formula; symmetry; system; experiment; method; remark; result
Se1 Sn1; P-6m2; -; Se1 Sn1 (alpha-Se1 Sn1, GeS type, orthorhombic Pnma): bulk modulus 31.1 GPa (synchrotron powder XRD in DAC); PBEsol; -; compression modulus 48 GPa
LuTiNO2; Imma; -; -; WC; -; directionally averaged hole effective mass (harmonic mean) 0.247 m_e
La2 O7 Zr2; P21; -; -; HSE06; -; electron effective mass 1.94 m_e
Xe; Im-3m; strained +1.2% in shear between [001] and [110]; -; rVV10; doubtful; directionally averaged hole effective mass (harmonic mean) 1.183 m_e
Ba2 Ca1 Se3; P-3m1; constrained to the Ba2CaS3 lattice; -; SevenNet-0+D3(BJ) (machine-learned potential); -; "c44 45.27 GPa; polycrystalline Poisson's ratio ν (Hill average) 0.336; longitudinal wave speed cL in a polycrystal 4.456 km s⁻¹; polycrystalline transverse sound velocity 2.214 km s⁻¹; elastic-constant Debye temperature TD 241.2 K"
Co4 Fe1 Pd1; P3m1; -; -; r2SCAN; -; "DOS within ~0.2 eV of EF 0.572 states/eV per atom; spin polarization P close to the Fermi level -52.39 %; maximum atom-resolved spin moment 2.945 μ_B"
Hg1 Mg5 S4 Se2; P3m1; (11-20)-plane biaxial strain: -1.5%; -; LDA; -; directionally averaged hole effective mass (harmonic mean) 0.452 m_e
Mn5Fe2Ni7; P4/mmm; +2.4% biaxial strain in the (001) plane; -; MEAM (force field); -; "ΔE vs. the undeformed cell 3.881 meV atom⁻¹; average in-plane stress (tensile positive) 2.270 GPa"
corundum-type Ga2O3; -; (10-10)-plane biaxial strain: +1.2%; unstrained Ga2O3 (C2/m): volume 10.44 Å³/atom (273 K, diffraction); GFN1-xTB (tight binding); -; volume 11 A^3/atom
Sc8 Si1; I4/mmm; -; -; r2SCAN+SOC; -; volume 23 A^3/atom
Co2 Fe2 Ni5; C2/m; -; -; MEAM (force field); -; compression modulus 194 GPa
Pd5Mn2Sb; I4/mmm; -; -; r2SCAN; not the ground state; volume 16 A^3/atom
C2 Fe1 Mn5; Pmn21; -; -; r2SCAN; -; longest C–neighbour distance in the first coordination sphere 2.003 Å
Ba1 Ge2 Ru2; Fddd; -; -; r2SCAN; -; "cell length a 6.478 Å; b-axis lattice constant 10.58 Å; c 12.62 Å; ρ_calc 7.448 g/cm^3; mean NN distance 2.605 Å; shortest Ba–neighbor distance in the first coordination shell 3.422 Å"
Ta5Al; C2/m; -; -; PBEsol; -; compression modulus 190 GPa
Au2 Nb1 Se1; R-3m; -; -; PBEsol; -; "c13 122.0 GPa; c33 135.0 GPa; c44 58.12 GPa; polycrystalline Poisson's ratio ν (Hill average) 0.414; longitudinal wave speed cL in a polycrystal 3.636 km s⁻¹; polycrystalline transverse sound velocity 1.393 km s⁻¹"
C8 Si5 Zr3; P3m1; -; -; r2SCAN; -; volume 13 A^3/atom
Au1 Cu1 In1 Ni1; P4222; -; -; PET-OMat-S (machine-learned potential); -; volume 15 A^3/atom
As2 Sb2 Te3; R-3m; -; -; rVV10; without LO-TO splitting; highest optical phonon frequency at Γ 194 cm⁻¹
Ge; R-3m; -; -; vdW-DF3-opt2; -; calculated energy band gap 0.0 eV
ordered Hf0.5Zr0.5Se0.5Te2.5; Pm; -; -; r2SCAN+rVV10; doubtful: it includes the strain energy of another functional's geometry; ΔEf -0.8 eV/atom
ScZrBi; I4/mmm; -4.5% biaxial strain in the (110) plane; -; MACE-MPA-0 (machine-learned potential); -; "ΔE vs. the undeformed cell 59.88 meV atom⁻¹; average in-plane stress (tensile positive) -9.777 GPa"
C6 Ta2 Ti1 W3; P4mm; -; -; r2SCAN; -; ΔEf -0.3 eV/atom
Mn2AlB2 MAB phase; -; parallel spins; Mn2AlB2 (Cmmm): ordered moment 0.71 μB (for Mn, 1.6 K, neutron powder diffraction); r2SCAN; -; "DOS within ~0.4 eV of EF 0.513 states/eV per atom; spin polarization P close to the Fermi level -38.91 %; maximum atom-resolved spin moment 2.368 μ_B"